{"compound": "barium zinc fluoride", "space_group": "Cmc2₁, #36", "method": "r2SCAN+rVV10", "remark": "without LO-TO splitting", "top zone-centre optical mode [1/cm]": 499}
{"compound": "CrB-type HfPt", "method": "DFT (r2SCAN)", "enthalpy of formation [eV/atom]": -1.22, "lab value": "formation enthalpy = -226 kJ/mol (experimental value quoted from Gachon et al.)"}
{"compound": "Sr₂Ti₂As₂OF₂", "space_group": "I4/mmm, #139", "system": "(1 0 5)-oriented surface", "method": "DFT (r2SCAN)", "E_vac − E_VBM [eV]": 3.46}
{"compound": "DyCu₄Zn₂", "space_group": "I4/mmm, #139", "system": "(0 0 1)-oriented surface", "method": "DFT (r2SCAN)", "E_surf [J/m^2]": 1.58}
{"compound": "NaAlTe₂", "space_group": "I4/mcm, #140", "method": "B3LYP, of the electrons alone, at long wavelengths", "birefringence": 0.262, "real part of the refractive index": 2.425}
{"compound": "TbMn₄Al₈", "space_group": "I4/mmm, #139", "method": "DFT (r2SCAN)", "mean atomic volume [A^3/atom]": 15.5}
{"compound": "Cu₃TaSe₃S", "space_group": "R3m, #160", "method": "DFT (r2SCAN)", "enthalpy of formation [eV/atom]": -0.63}
{"compound": "Ru₃GaGe₂", "space_group": "P-3m1, #164", "method": "phonons alone in r2SCAN, at 300 K", "electronic mean free path ℓ at T = 300 K calculated with r²SCAN [nm]": 13.9}
{"compound": "Nb2RuB2", "space_group": "P4/mnc", "method": "DFT (r2SCAN)", "mass density [g/cc]": 8.64, "energy above the convex hull of competing phases [meV per atom]": 32, "cohesion energy [eV/atom]": 6.98, "density of states at the Fermi level [per eV per atom]": 0.54}
{"compound": "ScTe5", "space_group": "P21/c", "method": "DFT (r2SCAN)", "incompressibility [GPa]": 10}
{"compound": "AuCu3-type USn₃", "system": "(1 1 0)-oriented surface", "method": "DFT (r2SCAN)", "work function φ [eV]": 3.64}
{"compound": "SnSiTe₃", "space_group": "P-31m, #162", "method": "r2SCAN+rVV10", "thermal-conductivity-weighted median phonon mean free path at 300 K from r2SCAN BTE calculations [nm]": 34.1, "proportion of heat-carrying phonon scattering due to four-phonon interactions in an r2SCAN BTE calculation at 300 K [%]": 6.3}
{"compound": "Zn2SnGeP4", "space_group": "I-4", "system": "temperature: 300, mass of: Ge, mass: 28.1", "method": "Boltzmann equation in r2SCAN, with Ge's mass set to 28.1", "average lattice thermal conductivity at 300 K (BTE, r2SCAN) with the atomic mass of one element changed [W/(m K)]": 30.84, "largest principal value of the r2SCAN BTE lattice thermal conductivity tensor at 300 K with the mass of one element artificially altered [W/(m K)]": 31.68, "κ_lat along the lowest-conductivity axis (T = 300 K, BTE, r²SCAN, mass of one atomic species changed) [W/(m K)]": 29.16, "lattice thermal conductivity anisotropy κ_max/κ_min at 300 K with one element's mass changed (BTE, r2SCAN)": 1.09, "isotopically pure average lattice thermal conductivity at 300 K (r2SCAN, BTE, one element's mass changed) [W/(m K)]": 33.12, "mean phonon Γ/ω at 300 K (r2SCAN BTE, atomic mass of one species altered) [%]": 0.88}
{"compound": "Sc5Ir2Ga5", "space_group": "Immm", "method": "DFT (r2SCAN)", "mass density [g/cc]": 7.35, "energy above the convex hull of competing phases [meV per atom]": 36, "cohesion energy [eV/atom]": 4.86, "density of states at the Fermi level [per eV per atom]": 0.61}
{"compound": "CuIn₂PS₂", "space_group": "I-4m2, #119", "method": "an independent-particle absorption spectrum (r2SCAN, shifted to HSE06's gap)", "calculated absorption onset relative to the band gap [eV]": 0.02, "Δn(589 nm)": 0.000, "n at 589 nm": 3.08}
{"compound": "Ge(TeO₃)₂", "space_group": "P2₁/c, #14", "method": "r2SCANh", "remark": "without LO-TO splitting", "top zone-centre optical mode [1/cm]": 820}
{"compound": "yttrium hafnate pyrochlore", "method": "r2SCAN+rVV10", "incompressibility [GPa]": 186}
{"compound": "pyrochlore-type lanthanum zirconium oxide", "method": "an optimally tuned hybrid (PBE-based, with a spin-orbit correction)", "calculated lowest direct band gap minus fundamental band gap from the optimally tuned hybrid [eV]": 0.00}
{"compound": "CaAl2SiN4", "space_group": "I-42m", "method": "DFT (r2SCAN)", "lattice thermal conductivity along the most conductive direction at 300 K (BTE, r2SCAN) [W/(m K)]": 43.43}
{"compound": "Gd₂ZrO₅", "space_group": "Cmcm, #63", "method": "HSE06, on the structure from r2SCAN", "ε_∞": 3.54}
{"compound": "BiTeBr", "space_group": "P3m1", "method": "r2SCAN+D4", "vdW-corrected r2SCAN phonon thermal conductivity κ_ph in the direction of best heat conduction at 300 K [W/(m K)]": 3.1}
{"compound": "Rb2Au3In", "space_group": "Pmma", "method": "r2SCAN, from the Fermi surface", "mean free-carrier plasma frequency ω_pl [eV]": 2.01}
{"compound": "AgHgCdAlS₄", "space_group": "I-4, #82", "method": "an optimally tuned hybrid (PBE-based, with a spin-orbit correction)", "calculated lowest direct band gap minus fundamental band gap from the optimally tuned hybrid [eV]": 0.00}
{"compound": "SrFeIrO₆", "space_group": "P312, #149", "method": "DFT (r2SCAN)", "remark": "without scattering by spins", "lattice thermal conductivity κ_a at 300 K from r2SCAN BTE calculations [W/(m K)]": 7.53, "κ_lat,b (300 K, BTE, r2SCAN) [W/(m K)]": 7.53, "c-axis phonon thermal conductivity κ_ph at T = 300 K (Boltzmann transport equation, r²SCAN meta-GGA) [W/(m K)]": 3.75, "lattice contribution to the thermal conductivity at 300 K (directional average, single isotope per element, r2SCAN + BTE) [W/(m K)]": 6.29, "lattice thermal conductivity along the most conductive direction at 300 K (BTE, r2SCAN) [W/(m K)]": 7.53}